compound & symmetry & case & functional & calculated band gap [eV] & lab value \\
\hline
zincblende gallium mononitride & - & +3% (110) biaxial strain, out-of-plane dimension fixed & PBEsol & 1.21 & unstrained GaN (zincblende, F-43m): band gap 3.23 eV (direct, modulated photoreflectance) \\
Be$_2$Sn$_2$PAs$_3$ & #5 & +3% biaxial strain parallel to (001) & mBJ & 1.15 & - \\
Ba$_2$ScSbO$_6$ & #225 & +0.75% biaxial strain parallel to (001) & r2SCANh+SOC & 5.01 & unstrained Ba2ScSbO6 (Fm-3m): band gap 4.2 eV (powder, diffuse reflectance) \\
Y$_2$SnSe$_4$ & #12 & - & DD-RSH-CAM & 1.45 & - \\
HOF & #19 & under 4 GPa & DD-RSH-CAM & 11.50 & - \\
Cu2HgSiSe2Te2 & Fmm2 & - & PBEsol+D3(BJ) & 0.00 & - \\
PtAg & #166 & at the lattice parameters of PtPd & TASK & 0.00 & - \\
GaAl3N4 & Cm & - & HSE06 & 4.91 & Al0.75Ga0.25N (alloy, wurtzite, P63mc): band gap 5.25 eV (film, 300 K, deep-UV photoluminescence) \\
B3 beryllium selenide & - & -0.5% biaxial strain parallel to (001) & PBEsol & 2.41 & unstrained BeSe (F-43m): band gap 4.2 eV \\
LaCuGe & #187 & - & PBEsol & 0.00 & - \\
RbCdP & #187 & - & HSE03 & 0.69 & - \\
CsMgCuSe$_2$ & #67 & - & WC & 2.18 & - \\